First-principles data

Ge1 Hf1 Si3 Ti1 in C2, -1.6% biaxial strain in the (010) plane / PET-OMat-S (machine-learned potential) / strain energy 8.997 meV atom⁻¹ / average in-plane stress (σxx + σyy)/2 (tensile > 0) -5.940 GPa
platinum diarsenide in I4/mmm / DFT (PBE) / D(E) averaged from about 0.2 eV below to about 0.2 eV above EF 0.452 states/eV per atom / average vF 6.891 10⁵ m/s
sodium copper oxide Na3CuO3 in P4_2/mnm / SevenNet-0 (machine-learned potential) / atomic volume 13.7 A^3/atom; vs lab value: Na3CuO3 (Cmce): volume = 12.85 Å³/atom (diffraction)
Au-Be compound AuBe in R-3m / DFT (PBEsol) (remark: doubtful) / mean NN distance 2.505 Å
half-Heusler VFeSb / WC / atomic volume 15.7 A^3/atom
lithium cobalt fluoride Li4CoF7 in F-43m, +0.75% biaxial strain in the (001) plane / DFT (PBE) (remark: doubtful: the cells may differ in a second way, such as a distortion that only some of them made, so their differences needn't come from the stated change) / calculated direct gap Eg,dir 0.924 eV
Ga2SeTe2, sheet, on the lattice of Sb2SeTe2 / DFT (PBEsol) (remark: without LO-TO splitting) / maximum zone-center phonon frequency (no LO-TO splitting) 175 1/cm
chromium iron oxide Cr3Fe9O16 in Pmm2 / PBE+U / atomic volume 11.4 A^3/atom